Calculated properties

Crystal	Space group	Method	Mean atomic volume [Å³ per atom]	observed
La2SSeH2	P-3m1	PBEsol+D3	17.8	-
Au1 Ta2	Fmmm	vdW-DF-cx	17.3	-
Ge1 Hg2 Te4	I-4	DFT-HSE06	33.5	-
A-type lanthanum(III) oxide	-	r2SCAN0	16.2	La2O3 (Ia-3): volume 18.62 Å³/atom (diffraction)